crystal & symmetry & case & measured & theory & remark & maximum zone-center phonon frequency (no LO-TO splitting) [cm-1] \\
\hline
KNbO$_3$ & Amm2, No. 38 & (001) biaxial strain, ε = +2.4% & unstrained KNbO3 (orthorhombic perovskite, Amm2): highest zone-centre phonon = 600 cm⁻¹ (ceramic, 300 K, Raman) & PBEsol & without LO-TO splitting & 550 \\